When Nb$_{2}$Ti (#164) is calculated with r²SCAN+D4, the density is 7.35 g/cm³, the energy above competing phases is 15 meV/atom and the states at Fermi level is 1.37 per eV per atom.
We ran r²SCAN+rVV10 on Sc3PS3 (Pm-3m) and found that its density is 3.12 g/cm³, its energy above competing phases is 111 meV/atom and its cohesive energy is 5.59 eV/atom.
When Ga$_{7}$InSe$_{11}$ (#1) is calculated with r²SCAN+rVV10, the density is 5.04 g/cm³, the energy above competing phases is 24 meV/atom and the cohesive energy is 3.47 eV/atom.
We ran DFT (PBEsol) on CeBa$_{2}$GeO$_{6}$ (#225) and found that its density is 6.84 g/cm³ and its energy above competing phases is 44 meV/atom.
In experiments on GeO2 (phase not stated), the cohesive energy is 340.9 kcal/mol (atomization energy per formula unit). In experiments on GeO2 (α), the density is 6.239 g/cm³. We ran DFT (r2SCAN) on germanium(IV) oxide (#61) and found that its density is 5.99 g/cm³, its energy above competing phases is 62 meV/atom and its cohesive energy is 4.94 eV/atom.
As measured, C (Immm) has a density of 2.25 g/cm³ (3D-polymerized body-centred orthorhombic, phase C, polycrystal, quenched from 13 GPa, 670 K, direct density measurement). As measured, C (Fd-3m) has a cohesive energy of 7.55 eV per atom (with the zero-point energy taken out). When carbon (#71) is calculated with r²SCAN+rVV10, the density is 1.95 g/cm³, the energy above competing phases is 426 meV/atom and the cohesive energy is 7.28 eV/atom.
We ran DFT (r2SCAN) on Co$_{2}$FeSc (#225) and found that its density is 6.85 g/cm³, its energy above competing phases is 72 meV/atom, its cohesive energy is 4.72 eV/atom and its states at Fermi level is 0.26 per eV per atom.
When OsTc5N3 (R3m) is calculated with DFT (r2SCAN), the density is 12.01 g/cm³, the energy above competing phases is 27 meV/atom, the cohesive energy is 6.12 eV/atom and the states at Fermi level is 0.51 per eV per atom.
When In$_{6}$ZnHg$_{2}$P$_{7}$S$_{2}$ (#44) is calculated with r²SCAN+rVV10, the density is 5.36 g/cm³, the energy above competing phases is 91 meV/atom, the cohesive energy is 3.08 eV/atom and the states at Fermi level is 0.34 per eV per atom.
We ran r²SCAN+rVV10 on BaAlGe (P-6m2) and found that its density is 4.67 g/cm³, its energy above competing phases is -19 meV/atom, its cohesive energy is 3.93 eV/atom and its states at Fermi level is 0.46 per eV per atom.
We ran DFT (r2SCAN) on TcVN$_{4}$H$_{4}$ (#51) and found that its density is 4.33 g/cm³, its energy above competing phases is -17 meV/atom and its cohesive energy is 4.44 eV/atom.
We ran DFT (r2SCAN) on spinel GeSi$_{2}$N$_{4}$ and found that its density is 5.00 g/cm³, its energy above competing phases is 99 meV/atom and its cohesive energy is 5.42 eV/atom.
We ran DFT (r2SCAN) on Ba2CeCd2As4 (R-3m) and found that its density is 5.93 g/cm³, its energy above competing phases is 29 meV/atom and its cohesive energy is 3.52 eV/atom.
When LiAuSb (F-43m) is calculated with DFT (r2SCAN), the density is 8.52 g/cm³, the energy above competing phases is -90 meV/atom and the states at Fermi level is 0.38 per eV per atom.
We ran r²SCAN+rVV10 on Cu4TeS3 (I-42m) and found that its density is 5.32 g/cm³, its energy above competing phases is 20 meV/atom, its cohesive energy is 3.75 eV/atom and its states at Fermi level is 0.68 per eV per atom.
We ran r²SCAN+rVV10 on NbSI$_{2}$ (#1) and found that its density is 5.07 g/cm³, its energy above competing phases is 132 meV/atom and its cohesive energy is 3.91 eV/atom.
When Cs$_{3}$AsTe$_{3}$ (#198) is calculated with r²SCAN+rVV10, the density is 4.17 g/cm³, the energy above competing phases is 38 meV/atom and the cohesive energy is 2.76 eV/atom.
We ran r²SCAN+rVV10 on AgNaI$_{2}$ (#123) and found that its density is 5.36 g/cm³ and its cohesive energy is 2.65 eV/atom.
When CuAsS$_{2}$ (#62) is calculated with DFT (r2SCAN), the density is 4.31 g/cm³, the energy above competing phases is 56 meV/atom and the cohesive energy is 3.39 eV/atom.
When Pt7S8 (Pmmm) is calculated with r²SCAN+rVV10, the density is 9.56 g/cm³, the energy above competing phases is 76 meV/atom, the cohesive energy is 4.92 eV/atom and the states at Fermi level is 0.22 per eV per atom.
We ran DFT (r2SCAN) on Ga$_{2}$ZnGeP$_{4}$ (#82) and found that its density is 4.15 g/cm³, its energy above competing phases is 8 meV/atom and its cohesive energy is 3.47 eV/atom.
We ran DFT (PBEsol) on Ga3Al (Pm-3m) and found that its density is 5.70 g/cm³, its energy above competing phases is 30 meV/atom and its states at Fermi level is 0.39 per eV per atom.
When GaZnSiAs$_{3}$ (#8) is calculated with DFT (r2SCAN), the density is 4.90 g/cm³ and the cohesive energy is 3.25 eV/atom.
Experiment gives GaSe (P63/mmc) a density of 5.03 g/cm³ (hexagonal). When β-gallium monoselenide is calculated with DFT (r2SCAN), the density is 4.80 g/cm³ and the cohesive energy is 3.38 eV/atom.